{"formula": "hexagonal CoSe", "sg": "P63/mmc", "xc": "GGA-PBEsol", "mean atomic volume [Å³ per atom]": 14, "observed": "volume = 15.12 Å³/atom (diffraction)"}
{"formula": "Cs3TaNb2O9", "sg": "Cmmm", "xc": "SevenNet-0 (machine-learned potential)", "remark": "without LO-TO splitting", "top zone-centre optical mode [cm-1]": 736}
{"formula": "moissanite-6H (SiC)", "case": "initial space group P63mc", "xc": "PBE+D3(BJ)", "calculated lowest direct bandgap [eV]": 3.185, "observed": "SiC (cubic, F-43m): smallest direct gap = 6.0 eV (300 K)"}
{"formula": "Sn2S3Se", "sg": "Ima2", "case": "+1% biaxial strain in the (001) plane", "xc": "PBE+D3", "calculated band-gap energy [eV]": 0.7}
{"formula": "hexagonal La2Al2I", "sg": "P63/mmc", "xc": "GGA-PBE", "mean atomic volume [Å³ per atom]": 30, "observed": "volume = 29.14 Å³/atom (diffraction)"}
{"formula": "cubic LaFeO3", "sg": "Pm-3m", "xc": "PET-OMat-S (machine-learned potential)", "mean atomic volume [Å³ per atom]": 12, "observed": "LaFeO3 (Pnma): volume = 12.10 Å³/atom (50 K, diffraction)"}
{"formula": "monoclinic GeSO3", "sg": "P21/m", "xc": "HSE06@PBE", "calculated band-gap energy [eV]": 4.4}
{"formula": "orthorhombic Zn3S2Se", "sg": "C222", "case": "ε_[010] = -1.2%, uniaxial", "xc": "HSE06@PBE", "calculated lowest direct bandgap [eV]": 2.008}
{"formula": "Ti3SiO8", "sg": "C2/m", "case": "+0.8% biaxial strain in the (001) plane", "xc": "rigid-ion Morse (force field)", "E_strain [meV atom⁻¹]": 1.755, "mean in-plane stress σ_∥ (positive = tensile) [GPa]": 3.486}
{"formula": "double perovskite Sr2MgWO6", "sg": "I4/m", "case": "-2% biaxial strain parallel to (001)", "xc": "GGA-PBE", "a-axis length [Å]": 5.514, "c [Å]": 8.189, "volumetric mass density [g/cm3]": 6.394, "average nearest-neighbor distance ⟨d_NN⟩ [Å]": 2.077, "d_min(O–first shell) [Å]": 1.924, "maximum distance from O to its first-shell neighbors [Å]": 2.139, "observed": "unstrained Sr2MgWO6 (I4/m): a = 5.585, c = 7.946 Å (powder X-ray diffraction)"}
{"formula": "trigonal LiBiS2", "sg": "P3m1", "case": "at 6 GPa", "xc": "DFT-LDA", "mean atomic volume [Å³ per atom]": 23}
{"formula": "HfWN2", "sg": "P-6m2", "xc": "GGA-PBE", "average DOS within approximately ±0.2 eV of the Fermi level [states/eV per atom]": 0.277, "Fermi-surface average of v_F [10⁵ m/s]": 2.644}